{"compound": "Cu3Pt", "space_group": "Fm-3m, #225", "method": "r2SCAN", "theoretical E_g [eV]": 0.0, "experiment": "Cu3Pt (disordered fcc (A1), Fm-3m): band gap = 0 eV (metallic, no gap)"}
{"compound": "bct C", "space_group": "I4/mmm", "method": "HSEsol", "theoretical E_g [eV]": 3.4, "experiment": "C (diamond, Fd-3m): band gap = 5.5 eV (298 K)"}
{"compound": "WReS4", "space_group": "Cm", "system": "+3% biaxial strain in the (100) plane, other dimensions held", "method": "PBE+D3(BJ)", "theoretical E_g [eV]": 0.0}
{"compound": "In2NAs", "space_group": "Pmn21, #31", "system": "(001) biaxial strain, ε = +3.6%", "method": "PW91", "theoretical E_g [eV]": 0.0}
{"compound": "ordered Hf0.25Ti0.75O2", "space_group": "P-42m, #111", "system": "at the lattice parameters of HfZr3O8", "method": "HSE06", "theoretical E_g [eV]": 3.5}
{"compound": "GaAlO3", "space_group": "R3m", "method": "B3LYP", "theoretical E_g [eV]": 4.8, "experiment": "GaAlO3 (alloy, R-3c): band gap = 6.45 eV (film, XPS energy-loss onset)"}
{"compound": "orthorhombic tridymite (SiO2)", "space_group": "C2221, #20", "system": "under uniaxial strain of +1.5% in the [010] direction", "method": "HSE06@PBE", "theoretical E_g [eV]": 7.4, "experiment": "unstrained SiO2 (amorphous): band gap = 8.9 eV (approximate)"}
{"compound": "Cs2TlBiCl6", "space_group": "Fm-3m, #225", "system": "at the lattice parameters of Cs2TlBiBr6", "method": "HSE06@PBE", "theoretical E_g [eV]": 3.5}
{"compound": "rock-salt RbCl", "space_group": "Fm-3m", "method": "PBEsol", "theoretical E_g [eV]": 4.7, "experiment": "band gap = 8.29 eV"}
{"compound": "Zn5SSe2Te2", "space_group": "R3m", "method": "revPBE", "theoretical E_g [eV]": 0.6}
{"compound": "LaPd3N2I2", "space_group": "Cc, #9", "method": "BLYP", "theoretical E_g [eV]": 0.0}
{"compound": "ordered SnS1.5Se0.5", "system": "nanosheet", "method": "HSEsol", "theoretical E_g [eV]": 1.8}
{"compound": "NaLiBi2O6", "space_group": "R3, #146", "method": "HSE06@PBE", "theoretical E_g [eV]": 2.6}
{"compound": "Au3AgSn4", "space_group": "R3, #146", "system": "(0001) biaxial strain, ε = -0.5%", "method": "PBE", "theoretical E_g [eV]": 0.0}
{"compound": "Pb2SnTiO6", "space_group": "R3m, #160", "system": "(0001) biaxial strain, ε = -2%", "method": "HSE06", "theoretical E_g [eV]": 4.2}
{"compound": "LaAlSi", "space_group": "I41md, #109", "system": "(001) biaxial strain, ε = +2.4%", "method": "PBEsol", "theoretical E_g [eV]": 0.0}